Computed values

Formula, Space group, System, Theory, Remark, Result, observed
Sc2HfGeO7, Cmc21, on the lattice of Sc2TiGeO7, DFT (PBE), -, calculated band-gap energy 3.10 eV, -
Sr₂BiTaO₆, P4/mmm, -, r2SCAN meta-GGA, -, average DOS within approximately ±0.2 eV of the Fermi level 0.091 states/eV per atom, -
Fe₃Co₂Pd, Cmmm, -, PET-OMat-S (machine-learned potential), without LO-TO splitting, maximum zone-center phonon frequency (no LO-TO splitting) 266 cm^-1, -
NiZnInBi, P3m1, "+1.5% biaxial strain in the (0001) plane, other dimensions held", DFT (PBEsol), -, average DOS within approximately ±0.2 eV of the Fermi level 0.407 states/eV per atom; ⟨v_F⟩ 7.957 10⁵ m/s; E(ε) − E(0) 4.576 meV per atom; average in-plane stress (tensile positive) 2.518 GPa, -
In₂Ga₃Al₃N₈, Pm, -, PBE0@PBE, -, calculated band-gap energy 3.32 eV, -
WSeTe, P-6m2, -, rev-vdW-DF2, -, volume 22.9 Å³ per atom, -
hexagonal perovskite RbNiCl₃, -, "biaxial ε_∥ = -2%, (0001) plane", DFT (PBEsol), -, largest on-site spin moment 1.408 μ_B; E(ε) − E(0) 3.402 meV per atom; average in-plane stress (tensile positive) -1.040 GPa, "unstrained RbNiCl3 (P63/mmc): ordered moment = 1.2 μB (for Ni, neutron diffraction)"
Cs₄TiGeCl₁₂, R3̄m, under 8 GPa pressure, DFT (PBE), -, dilatation ΔV/V -28.36 %, -